Computed values

According to r2SCAN+U, PdNiF4 (P21/c, no. 14) has a theoretical smallest direct band-gap energy E_g,dir of 2.05 eV.
According to r²SCAN, RuTi4Ge (F-43m, no. 216) has a V/N of 16.7 A^3/atom.
At the DD-RSH-CAM level, AlVO4-type AlPO4 (P-1) shows a theoretical DD-RSH-CAM E_g(min. direct) − E_g(fundamental) of 0.17 eV.
At the r²SCAN level, MnW (Pm-3m, no. 221) shows a heat of formation of 0.27 eV/atom.
At the r2SCAN+rVV10 level, In3SbS4 (P-4m2, no. 115) shows a theoretical density of 5.12 g/cm3, an energy relative to the most stable decomposition products of 58 meV/atom, a cohesive energy of 3.49 eV/atom and a N(E_F) of 0.10 per eV per atom.
According to r²SCAN, tetragonal YLiO2 (I41/amd, no. 141) has a V/N of 12.8 A^3/atom. As measured, YLiO2 (P21/c) has a volume of 12.87 Å³/atom (diffraction).
According to r²SCAN, Lu2ZrO5 (P1) has a theoretical density of 8.31 g/cm3, an energy relative to the most stable decomposition products of 11 meV/atom and a cohesive energy of 7.39 eV/atom.
At the r2SCAN+rVV10 level, AlPtBiSe4 (Pnma, no. 62) shows a V/N of 25.7 A^3/atom.
According to r2SCAN+rVV10, Pr2B4O8ICl (P1, no. 1) has a K_0 of 78 GPa.
According to spin-polarised G0W0@HSE06 (with PBEsol+U's spin-orbit coupling added), FeMo3O6 (Pc) (start: HSE06) has a G0W0(HSE06) quasiparticle gap including SOC of 1.57 eV, a splitting between majority- and minority-spin CBMs (HSE06-based G0W0, SOC included) of 1.07 eV and an E(lowest empty d) − E_CBM (G₀W₀/HSE06 + SOC) of 0.00 eV.
According to r²SCAN, tetragonal molybdenum disilicide has a heat of formation of -0.47 eV/atom. Experimentally, it has a formation enthalpy of -132 kJ/mol.
According to r²SCAN, Rh4SbTe3 (P-6m2) has a V/N of 19.8 A^3/atom.
At the HSE level, HgLi2Te2 (I-42d, no. 122) shows a theoretical VBM–CBM gap of 1.71 eV.
According to r2SCAN+rVV10, HfNiBeS4 (P4122, no. 91) has a theoretical density of 5.12 g/cm3, an energy relative to the most stable decomposition products of 92 meV/atom and a cohesive energy of 5.15 eV/atom.
According to r2SCAN+rVV10, AuSbS3 (Pmmm, no. 47) has a V/N of 23.6 A^3/atom.
According to r²SCAN, IrGe (P63/mmc) has a rigidity modulus of 77 GPa and a Young's modulus of 206 GPa.